Calculations on CuGaW2O8 (space group P2) (-4.5% biaxial strain in the (001) plane) with DFT-PBE yield an energy relative to the unstrained cell of 39.38 meV/atom and a mean in-plane stress, positive in tension of -13.35 GPa.
With HSE06@PBE, we obtain for LiNbO3 (space group Pnma) a theoretical band gap of 4.5 eV. Measurements on LiNbO3 (R3c) find an optical gap of 3.78 eV.
With SevenNet-l3i5 (machine-learned potential), we obtain for Pb₂RuNbO₆ (space group P4/mmm) a bulk modulus of 162 GPa.
With DFT-PBEsol, we obtain for wurtzite ZnO (space group P63mc) (-1.6% biaxial strain in the (0001) plane) (remark: without LO-TO splitting) a top optical phonon of 548 cm⁻¹. As measured, ZnO (P63mc) has a highest zone-centre phonon of 552 cm⁻¹ (the silent B1 mode, at 10 K, by inelastic neutron scattering, on a single crystal).
Calculations on wurtzite silicon carbide (-1.5% uniaxial strain along [0001], other dimensions held) with DFT-PBEsol yield a hole mass (harmonic mean over directions) of 0.625 m_e, an energy relative to the unstrained cell of 4.080 meV/atom and a uniaxial stress, positive in tension of -8.401 GPa. Experimentally, unstrained SiC (α, hexagonal, P63mc) has a hole mass of 1 m_e.
With DFT-PBEsol, we obtain for cesium silver indium chloride double perovskite (space group Fm3̄m) (-2% uniaxial strain along [111]) (remark: doubtful) a hole mass (harmonic mean over directions) of 0.611 m_e.
Calculations on Mo₃VS₈ (space group Pmm2) with DFT-r2SCAN yield a density of states within about 0.4 eV of the Fermi level of 0.229 states/eV per atom.
With DFT-PBE, we obtain for BaHfO2F2 (space group R3m) (at 4.5 GPa) a volume of 14 Å³ per atom.
With PET-OMAD-S+D3(BJ) (machine-learned potential), we obtain for Y₂ScInN₄ (space group P2/m) (remark: without LO-TO splitting) a top optical phonon of 594 cm⁻¹.
Calculations on CdI2-type SiS2 (space group P-3m1) with PBE+D3(BJ) yield a density of 2.876 g/cm³, a mean distance to the nearest neighbour of 2.304 Å, a lattice constant a of 3.268 Å, a lattice constant c of 5.756 Å and a shortest distance from Si to another atom of 2.304 Å. Measurements on SiS2 (Ibam) find a density of 2020 kg/m³ (298 K).
With PBE+D3(BJ), we obtain for Ga₃NSe₃ (space group P6̄2m) (at 3 GPa) a lattice constant a of 7.234 Å, a lattice constant c of 3.624 Å, a density of 4.652 g/cm³, a mean distance to the nearest neighbour of 2.046 Å, a shortest distance from Ga to its first shell of neighbours of 1.841 Å and a longest distance from Ga to its first shell of neighbours of 1.841 Å.
Calculations on rock-salt ScN (space group Fm-3m) (+2.4% uniaxial strain along [110], other dimensions held) with DFT-PBE yield a density of states within about 0.2 eV of the Fermi level of 0.019 states/eV per atom, an energy relative to the unstrained cell of 8.199 meV/atom and a uniaxial stress, positive in tension of 9.283 GPa.
Calculations on aluminum telluride (space group P3̄m1) (+2.4% uniaxial strain along [11-20]) with PBE+D3(BJ) yield a lattice constant a of 3.982 Å, a lattice constant c of 9.605 Å, a density of 5.415 g/cm³, a mean distance to the nearest neighbour of 2.730 Å, a shortest distance from Al to its first shell of neighbours of 2.682 Å and a longest distance from Al to its first shell of neighbours of 2.981 Å. As measured, unstrained Al2Te3 (hexagonal) has a density of 4.5 g/cm³ (298 K).
Calculations on HfZr₂TiO₈ (space group I4̄2m) (+3% uniaxial strain along [100], other dimensions held) with DFT-r2SCAN yield a mean electron mass of 2.86 electron masses.
With DFT (LDA), we obtain for CrHfN₂ (space group P4/mmm) a theoretical band gap of 0.0 eV.
With DFT-PBEsol, we obtain for manganese(II,III) oxide (space group Fd3̄m) (at 8 GPa) a lattice constant a of 8.079 Å, a density of 5.765 g/cm³, a mean distance to the nearest neighbour of 1.920 Å and a mean distance from the Mn site to its first shell of neighbours of 1.925 Å. In experiments on Mn3O4 (hausmannite, I41/amd) at ambient pressure, the density is 4.7 g/cm³ (printed as specific gravity).
With GFN1-xTB (tight binding), we obtain for Ga₂AsP (space group Cm) (-1% uniaxial strain along [001]) a volume of 23 Å³ per atom.
Calculations on ZrTiS₄ (space group P4/nbm) (started as Pban) with DFT-PBE yield a volume of 20 Å³ per atom.
Calculations on BaZrTe₃ (space group Pnma) with PET-OMAD-S (machine-learned potential) yield a volume of 32 Å³ per atom.
With DFT-r2SCAN, we obtain for a free-standing 2D crystal of Pt₂Se₃S an electron affinity of 4.4 eV.
Calculations on L12 Ni₃Ge with AM05 yield a theoretical band gap of 0.0 eV.
Calculations on calcium hafnate (space group Pm3̄m) (on the lattice of CaTiO3) with DFT-PBE yield a mean electron mass of 0.45 electron masses.
With rev-vdW-DF2, we obtain for GeBi2Sb2Te7 (space group P-3m1) (+3% uniaxial strain along [11-20], other dimensions held) a mean distance to the nearest neighbour of 3.060 Å, a shortest distance from Te to its first shell of neighbours of 3.014 Å and a longest distance from Te to its first shell of neighbours of 3.286 Å.
Calculations on Fe12Pt3Pd (space group I4/mmm) (+2% uniaxial strain along [001], other dimensions held) with DFT-PBEsol yield a net moment of 2.1 μB per atom.
Calculations on Sr₂H₃I (space group P3̄m1) (+2% uniaxial strain along [1-100]) with GW (G0W0@PBE) yield a theoretical smallest direct gap of 4.200 eV.
With DFT-PBEsol, we obtain for a free-standing 2D crystal of CdNiTiTe₄ (+0.5% biaxial strain in its plane) a density of states within about 0.2 eV of the Fermi level of 0.831 states/eV per atom and a largest spin moment on one atom of 0.008 μB.
With DFT (LDA), we obtain for InGa2NAs2 (space group P3m1) a lowest optical phonon at the zone centre (negative if imaginary) of 38.73 cm⁻¹.
With DFT-r2SCAN, we obtain for InGaS₃ (space group C2/m) (+0.5% biaxial strain in the (001) plane) (remark: doubtful) a hole mass (harmonic mean over directions) of 1.017 m_e.
Calculations on CdHg₃Zn₂Te₆ (space group P3m1) with Stillinger-Weber (force field) yield a lowest optical phonon at the zone centre (negative if imaginary) of 19.19 cm⁻¹.
Calculations on IrInP (space group F4̄3m) with PET-MAD-S 1.6 (machine-learned potential) yield a lowest optical phonon at the zone centre (negative if imaginary) of 126.2 cm⁻¹.
Calculations on Ta2Nb3CN4 (space group P3m1) with MACE-MPA-0 (machine-learned potential) (remark: without LO-TO splitting) yield a top optical phonon of 556 cm⁻¹.
Calculations on trigonal platinum dibismuthide (space group P31m) (-4.5% biaxial strain in the (0001) plane) with DFT-PBEsol (remark: doubtful) yield a density of states within about 0.2 eV of the Fermi level of 0.324 states/eV per atom and an energy relative to the unstrained cell of 39.59 meV/atom.